First-principles data

1. MgZn4O5 (space group I-4), +1% biaxial strain in the (001) plane: MACE-MPA-0 (machine-learned potential) cell volume per atom 12.4 Å^3/atom
2. Na₂NbO₆Ta (space group P4/mmm): PET-OMat-S (machine-learned potential) cell volume per atom 12.7 Å^3/atom
3. Fe2Co3Ni3 (space group Fmmm), -4.5% uniaxial strain along [010]: PET-OMat-S (machine-learned potential) cell volume per atom 10.9 Å^3/atom
4. InSbSe2 (space group P3m1): AM05 cell volume per atom 38.9 Å^3/atom
5. Ruddlesden-Popper barium orthoplumbate: CHGNet 0.3.0 (machine-learned potential) cell volume per atom 18.5 Å^3/atom [experiment: volume 17.44 Å³/atom (diffraction)]
6. F₆NbScSn₂ (space group Amm2): r2SCAN+rVV10 cell volume per atom 15.8 Å^3/atom
7. aluminum nitride, ε_biax = +1% in the (0001) plane: MEAM (force field) cell volume per atom 10.5 Å^3/atom [experiment: unstrained AlN (P63mc): volume 10.43 Å³/atom (diffraction)]
8. Co10NiCu (space group P3m1), -0.8% biaxial strain in the (0001) plane: MACE-MPA-0 (machine-learned potential) cell volume per atom 10.8 Å^3/atom
9. MnFe2Co (space group Cmmm), +4.5% biaxial strain in the (100) plane: GGA-PBEsol cell volume per atom 11.3 Å^3/atom
10. AlInO₆Zn₃ (space group R3m): MACE-MPA-0 (machine-learned potential) cell volume per atom 12.0 Å^3/atom
11. Tl (space group Im-3m): revPBE cell volume per atom 33.5 Å^3/atom [experiment: volume 29.25 Å³/atom (diffraction)]
12. TaNb2N3 (space group Cm): GGA-PBE cell volume per atom 10.9 Å^3/atom
13. C₂SiW (space group Cm), +1% [100] uniaxial strain: PET-OMAD-S (machine-learned potential) cell volume per atom 11.6 Å^3/atom
14. Ag₂Au₃Sn (space group C2/m): GGA-PBE cell volume per atom 19.1 Å^3/atom
15. AuLi₂Mg₃ (space group P-3m1), ε_biax = +1.5% in the (10-10) plane: GGA-PBEsol cell volume per atom 18.3 Å^3/atom
16. AsMg₆Sb₃ (space group R-3m), under an applied pressure of 2 GPa: SevenNet-0 (machine-learned potential) cell volume per atom 26.5 Å^3/atom